DFT results

| Compound | Space group | Case | lab value | Functional | Remark | Result |
|---|---|---|---|---|---|---|
| vacancy-ordered double perovskite Rb2SnCl6 | Fm-3m | neutral Rb vacancy, 36-atom cell | undoped Rb2SnCl6 (Fm-3m): optical gap = 4.42 eV (powder, diffuse reflectance) | PBE+D3(BJ) | - | theoretical maximum bandgap in the neighbourhood of the Fermi energy 2.414 eV; theoretical gap between the highest occupied and lowest unoccupied levels 0.000 eV |
| trigonal Mg3Cd3SeTe5 | #156 | - | - | PBE+D3 | - | theoretical maximum bandgap in the neighbourhood of the Fermi energy 1.335 eV; theoretical gap between the highest occupied and lowest unoccupied levels 1.335 eV |
| 2H-MoSe2 | - | indium incorporated on the molybdenum sublattice, dopant: In, 12.5% | undoped MoSe2 (P63/mmc): band gap = 1.09 eV (indirect) | GFN1-xTB (tight binding) | doubtful: it relaxed to a cell whose proportions differ from the given one's by over 8% | theoretical maximum bandgap in the neighbourhood of the Fermi energy 0.416 eV; theoretical gap between the highest occupied and lowest unoccupied levels 0.000 eV |
| orthorhombic Hf3ZrO8 | #25 | indium incorporated on the hafnium sublattice (site 1 of 2), 1 in every 6 substituted | - | HSE | - | theoretical maximum bandgap in the neighbourhood of the Fermi energy 5.052 eV; theoretical gap between the highest occupied and lowest unoccupied levels 0.234 eV; net spin magnetisation per cell 1 μB; maximum local spin moment 0.221 μB |
| AuBr | - | sheet | - | HSE | - | theoretical maximum bandgap in the neighbourhood of the Fermi energy 3.070 eV; theoretical gap between the highest occupied and lowest unoccupied levels 3.070 eV |
| Cs2SiAs2 | Ibam | - | - | GGA-PBE | - | theoretical maximum bandgap in the neighbourhood of the Fermi energy 1.105 eV; theoretical gap between the highest occupied and lowest unoccupied levels 1.105 eV |
| monoclinic MgV2O6 | #12 | - | - | GGA-PBEsol | - | theoretical maximum bandgap in the neighbourhood of the Fermi energy 2.522 eV; theoretical gap between the highest occupied and lowest unoccupied levels 2.522 eV |
| TiO2-II | Pbcn | neutral O vacancy, 24-atom cell | TiO2 (Pbcn): optical gap = 3.18 eV (nanostructure, roughly, taken as an indirect gap, at an unstated temperature, by EELS and diffuse reflectance, on a nanocrystalline powder) | HSE | - | theoretical maximum bandgap in the neighbourhood of the Fermi energy 3.053 eV; theoretical gap between the highest occupied and lowest unoccupied levels 0.915 eV |